ZnCdS₂ (space group R3m)
functional: PBE0@PBE
calculated smallest valence-to-conduction band gap at the same k-point: 3.087 eV

w-boron nitride (space group P6₃mc), +3% shear strain between [1-100] and [0001]
functional: GW (G0W0@PBE)
calculated smallest valence-to-conduction band gap at the same k-point: 10.21 eV
observed: BN (hexagonal (layered), P63/mmc): smallest direct gap = 6.42 eV (film, 300 K, photocurrent excitation spectroscopy)